Simulation summary

| compound | symmetry | case | theory | remark | highest zone-center phonon [cm⁻¹] | experimental value |
|---|---|---|---|---|---|---|
| InTe | P6_3/mmc | - | PBE+D3(BJ) | without LO-TO splitting | 203 | - |
| Mg2SSe | P4/mmm | - | r2SCAN | without LO-TO splitting | 260 | - |
| NiS5Ta2 | Cmcm | +0.5% (010) biaxial strain | PBE+D3(BJ) | without LO-TO splitting | 397 | unstrained NiS5Ta2 (orthorhombic layered, Cmcm): highest zone-centre phonon = 392.6 cm⁻¹ (single crystal, Raman spectroscopy) |
| CuAu-ordered AlGaN2 | - | +1% (001) biaxial strain | PBE | without LO-TO splitting | 658 | - |
| O4TiZr | I-4m2 | keeping the HfZrO4 lattice | PBE | without LO-TO splitting | 545 | unstrained O4TiZr (alloy, Pbcn): highest zone-centre phonon = 799 cm⁻¹ (Raman spectroscopy) |
| N2TiZr | P-6m2 | +0.75% (0001) biaxial strain | PET-OMAD-S (machine-learned potential) | without LO-TO splitting | 669 | - |
| CdTe2Zn | P-4m2 | -2.4% (110) biaxial strain | PBEsol | without LO-TO splitting | 179 | - |
| YSc2Al2P5 | R3m | - | MACE-MPA-0 (machine-learned potential) | without LO-TO splitting | 327 | - |
| BiKO4Ti | P4/nmm | - | MACE-MPA-0 (machine-learned potential) | without LO-TO splitting | 852 | - |
| FNNi2 | P-4m2 | - | PET-MAD-S 1.6 (machine-learned potential) | without LO-TO splitting | 844 | - |
| GeSi11 | Cm | - | PET-MAD-S 1.6 (machine-learned potential) | without LO-TO splitting | 506 | - |
| NZr | P6_3/mmc | - | PBEsol | without LO-TO splitting | 643 | - |
| rock-salt GaN | Fm-3m | - | GFN1-xTB (tight binding) | without LO-TO splitting | 106 | GaN (F-43m): highest zone-centre phonon = 552 cm⁻¹ |
| 4H-SZn | P6_3mc | +4.5% shear, axes [11-20] and [1-100] | r2SCAN+D4 | without LO-TO splitting | 345 | unstrained SZn (F-43m): highest zone-centre phonon = 277 cm⁻¹ (Raman scattering at room temperature) |
| BrHgPSr | Pmm2 | - | PBE | without LO-TO splitting | 330 | - |
| SSeZn2 | P-4m2 | -1% (001) biaxial strain | PBE+D3(BJ) | without LO-TO splitting | 293 | - |